Compound	Space group	System	Method	Result	expt.
GeSi3C3	R3m	at 2.5 GPa	PBEsol	density of electronic states g(E) within roughly 0.4 eV on either side of the Fermi level 0.197 states/eV per atom	-
CsTcBr6	R-3m	-	r2SCAN	density 4.181 g/cm^3; mean nearest-neighbor separation 2.662 Å; lattice parameter along the a axis 7.102 Å; c 19.38 Å; mean distance between the Br site and its first-shell neighbors 2.473 Å	-
Ba2Ga2O5	Ima2	fixed Ba2In2O5 cell	HSE06	reflectivity R(λ = 589 nm) 14.81 %; refractive index at 589 nm 2.247; imaginary refractive index (589 nm) 0.090; refractive index at 193 nm 2.170; imaginary refractive index (193 nm) 0.706	-
1:2 ordered perovskite barium magnesium tantalum oxide	-	at 6 gigapascals	PBEsol	volume per atom 13 A^3/atom	Ba3MgTa2O9 (P-3m1) at ambient pressure: volume = 13.65 Å³/atom (diffraction)
ZrSnPt2Se8	P1	+2% biaxial strain parallel to (001), zero out-of-plane strain	HSE06	computed band gap E_g 1.2 eV	-
C4Cl3CoO4Sn	R3	-	LDA+U	effective mass of electrons 3.89 m₀	-
C2H6Hg	P2_1/c	at 2 gigapascals	r2SCAN+D3(BJ)	volume per atom 9 A^3/atom	-
Si3GeC4	Cm	Cm atomic arrangement with 42% mixed pairs	HSE12	computed band gap E_g 3.3 eV	-
Ta8Mg	I4/mmm	-	r2SCAN	volume per atom 18 A^3/atom	-
CoPdNi4	C2/m	+3% uniaxial strain along [100], other dimensions held	HSE06	computed band gap E_g 0.0 eV	-
Sr3SnS	Pm-3m	-	PBEsol	longitudinal wave velocity of the polycrystalline aggregate 4.130 km/s; v_t (polycrystal) 2.480 km/s; Debye temperature from elastic constants 250.4 K	-
PbZn7S7Se	P3m1	-	B3PW91	computed lowest direct bandgap 2.155 eV; optical transition energy (median) 7.097 eV	-